- L12 Fe3Ge, (111) facet, t_film = 4.2 Å: DFT-PBE N(E) within ~0.2 eV of EF 1.097 states/eV per atom, spin polarization near the Fermi level -62.00 %, largest local magnetic moment (spin contribution) 2.362 Bohr magnetons
- WGeSi in C2/m, (100) surface, 12.4 Å film: DFT-PBE (remark: doubtful: it includes the strain energy of another functional's geometry) surface formation energy 1.9 J/m²
- Fe3Mn in Cmmm: SevenNet-l3i5 (machine-learned potential) V/N 11 Å³/atom
- ZnMgSi2O6 in R3: DFT-r2SCAN formation enthalpy -2.7 eV/atom
- Hg5SSe4 in R3m, (11-20) facet, t_film = 8.6 Å: DFT-PBEsol calculated minimum direct band gap 0.575 eV
- AlGa3P3As in Cm, (010) facet, t_film = 9.8 Å: DFT-PBEsol calculated VBM–CBM gap 1.0 eV
- 2H-tungsten ditelluride, isolated sheet, 3 monolayers: DFT-HSE06 valence band maximum below the vacuum level 4.9 eV
- SnSSe in P3m1, neutral vacant sulfur site (site 4 of 4), cell size N_atoms = 36: PBE+D3(BJ) average outward displacement of the defect's nearest neighbors 0.074 Å, max. displacement of host atoms 0.627 Å
- GaAlSc2SiO8 in Cm: SevenNet-0 (machine-learned potential) V/N 11 Å³/atom
- AlCdTi4C2 in P-6m2, (11-20) facet, t_film = 6.1 Å: DFT-PBEsol work function φ 3.4 eV
- In3AlP3As in Amm2: MACE-MPA-0 (machine-learned potential) mixing energy relative to In4P3As and Al4P3As in the Amm2 structure 22.17 meV/atom
- Hg2SSe in P3m1, (11-20) facet, t_film = 4.3 Å: DFT-PBEsol CBM depth below vacuum 4.1 eV
- Pd2Pt3 in C2/m, (001) facet, t_film = 13.1 Å: MACE-MPA-0 (machine-learned potential) surface formation energy 1.9 J/m²
- PdFe3 in Cmmm: MEAM (force field) (remark: doubtful: it relaxed to a cell whose proportions differ from the given one's by over 8%) V/N 13 Å³/atom [experiment: PdFe3 (Pm-3m): volume 13.91 Å³/atom (diffraction)]
- NbTi2Hf3N6 in Pm, neutral vacant hafnium site (site 1 of 3), 24-atom supercell, referenced to the pure elements: MACE-MPA-0 (machine-learned potential) energy of formation 3.8 eV
- Al5P3As2 in Cm, neutral P vacancy (site 3 of 3), 30-atom cell: DFT-r2SCAN (remark: doubtful) net magnetic moment of the simulation cell (spin only) 0.333 Bohr magnetons, largest local magnetic moment (spin contribution) 0.035 Bohr magnetons
- ZnPS3 in C2/m: PBE+D3(BJ) a-axis length 5.922 Å, unit-cell edge length b 10.26 Å, lattice parameter c 6.653 Å, volumetric mass density 3.311 g/cm³, average nearest-neighbor distance ⟨dNN⟩ 2.135 Å, β (conventional cell) 107.1 degrees [experiment: a = 5.98, b = 10.347, c = 6.806 Å (295 K, powder XRD, on the paper's own axes), density 3.18 g/cm³ (monoclinic)]
- MoWS3Se in P3m1, neutral vacant sulfur site (site 2 of 3), 24-atom supercell, referenced to the pure elements: PET-OMAD-S+D3(BJ) (machine-learned potential) energy of formation 3.6 eV
- galena (lead sulfide) in Fm-3m: DFT-r2SCAN (remark: doubtful: it includes the strain energy of another functional's geometry) formation enthalpy -0.7 eV/atom [experiment: formation enthalpy -100.4 kJ/mol (298 K)]
- Pt in Fm-3m, (001) surface, 9.9 Å film: DFT (LDA) work function φ 6.1 eV [experiment: Pt (Fm-3m): work function 5.7 eV]
- Zn4Cd2Se3Te3 in P3m1, substitutional aluminum on the cadmium site (site 2 of 2), with 25% aluminum: PBE+D3(BJ) calculated HOMO-LUMO energy gap ΔEHL 0.000 eV
- Ga2AlIn3P3As3 in P31m, neutral phosphorus-on-arsenic antisite defect (next to 1 Al and 3 In), cell size N_atoms = 36: DFT-PBE calculated HOMO-LUMO energy gap ΔEHL 0.101 eV
- Sn4TeS3Se4 in P3m1: PBE+D3(BJ) me* 0.32 m_e
- Co2Ru in C2/m, (100) facet, t_film = 9.0 Å: DFT (LDA) total magnetic moment per atom 0.9 Bohr magnetons per atom